DFT results

crystal & space group & case & experiment & theory & remark & result \\
\hline
intermetallic LaCoIr & Imma, no. 74 & pressure: 20 GPa & - & PBEsol & - & V/N 15.4 Å³/atom \\
Hf$_{2}$InC MAX phase & - & -1% [1-100] uniaxial strain & - & PBEsol & - & V/N 17.1 Å³/atom \\
zircon-type HfSiO$_{4}$ & - & +0.5% [001] uniaxial strain & - & HSE06 & doubtful: two programs disagree under PBEsol & direction-averaged hole mass m$_{h}$ (harmonic mean) 2.214 mₑ \\
1T-TiTe2 & P-3m1 & -0.5% uniaxial strain along [11-20] & - & HSE06+D3(BJ) & - & N(E) within ~0.2 eV of E$_{F}$ 0.311 states/eV per atom; ⟨v$_{F}$⟩ 5.623 10⁵ m/s; energy relative to the unstrained structure 0.149 meV per atom; σ$_{uniaxial}$ (tensile > 0) -0.396 GPa \\
intermetallic Pd$_{2}$AlSn & P2$_{1}$/c, no. 14 & - & - & HISS+SOC & - & calculated band gap 0.00 eV \\
InGa3BP5 & R3m & -0.75% biaxial strain in the (11-20) plane & - & GFN1-xTB (tight binding) & - & V/N 20.8 Å³/atom \\
nickel telluride (NiTe$_{5}$) & Cmmm, no. 65 & - & - & PET-OMat-S (machine-learned potential) & - & Voigt–Reuss–Hill shear modulus 9.10 GPa; aggregate Young's modulus Y (VRH) 23.30 GPa; ν (Hill average) 0.280; polycrystalline longitudinal sound velocity 2.199 km s⁻¹; shear sound speed (polycrystalline) 1.215 km s⁻¹; Debye temperature Θ$_{D}$ from the average sound velocity 127.9 K \\
cesium rubidium manganese oxide (CsRb$_{2}$MnO$_{4}$) & I-4, no. 82 & - & - & r²SCAN & - & net spin moment 0.25 μB/atom \\
intermetallic MnAl & Pm-3m, no. 221 & -1.5% [111] uniaxial strain & - & LDA & - & V/N 11.8 Å³/atom \\
zinc vanadium oxide (Zn$_{3}$V$_{2}$O$_{8}$) & R-3m, no. 166 & (0001) plane strained biaxially by +2% & unstrained Zn3V2O8 (Cmce): band gap 2.96 eV (powder, UV-vis absorption edge with integrating sphere) & r²SCAN & - & calculated band gap 3.11 eV \\
InGa$_{5}$AsSb$_{5}$ & P3m1, no. 156 & - & - & TASK & - & calculated band gap 0.59 eV \\
SrCuTiH6 & F-43m & - & - & PBEsol & - & heat of formation -0.04 eV per atom \\
Ga$_{2}$P$_{2}$SnO$_{8}$ & P-3, no. 147 & - & - & HSEsol & - & calculated band gap 4.48 eV \\
KBrF$_{6}$ & R-3m, no. 166 & - & - & AM05 & - & heat of formation -1.58 eV per atom \\
intermetallic V$_{5}$Ta & P-62m, no. 189 & - & - & WC & - & calculated band gap 0.00 eV \\
nickel germanide (Ni$_{3}$Ge$_{4}$) & R-3m, no. 166 & - & - & PBEsol+DMFT & - & calculated band gap 0.00 eV \\
BrCl$_2$Li$_2$Rb & Immm, orthorhombic & uniaxial strain ε = +0.8% along [010] & - & r²SCAN+rVV10 & doubtful & direction-averaged hole mass m$_{h}$ (harmonic mean) 1.458 mₑ \\
CrRu2 & C2/m & -2.4% biaxial strain in the (001) plane & - & PBEsol & - & N(E) within ~0.2 eV of E$_{F}$ 1.012 states/eV per atom; energy relative to the unstrained structure 30.89 meV per atom; mean in-plane normal stress in the tension-positive convention -16.19 GPa \\
lanthanum titanium aluminum oxide (LaTiAl$_{2}$O$_{6}$) & P-3m1, no. 164 & lattice parameters set to LaLuAl$_{2}$O$_{6}$ values & - & PBEsol+DMFT & - & largest lasting magnetic moment of any d shell in the paramagnetic regime 0.992 Bohr magnetons; largest instantaneous d-electron local moment 1.294 Bohr magnetons \\
Ge$_{2}$Sn$_{3}$ZnO$_{6}$ & P4mm, no. 99 & - & - & r²SCAN+rVV10 & - & a-axis lattice constant 3.738 Å; unit-cell edge length c 13.46 Å; crystallographic density D$_{x}$ 5.849 g/cm^3; ⟨d$_{NN}$⟩ 2.090 Å; shortest bond length from Ge to its first coordination sphere 2.091 Å; longest Ge bond length in the first coordination shell 2.099 Å \\
calcium manganese selenide (Ca$_{2}$MnSe$_{3}$) & Cmcm, no. 63 & spin-unpolarized & - & r²SCAN & - & V/N 23.9 Å³/atom \\
molybdenum phosphide (MoP$_{2}$) & P6/mmm, no. 191 & - & - & MS-PBEl & - & V/N 13.7 Å³/atom \\
Ca2CuO3 & Immm & at 5 GPa & - & r²SCAN & - & longest Ca bond length in the first coordination shell 2.462 Å; relative change in volume ΔV/V$_{0}$ -3.773 % \\
intermetallic La$_{2}$Ir$_{5}$PtCd & Cm, no. 8 & pressure: 20 GPa & - & BEEF-vdW & - & V/N 17.9 Å³/atom \\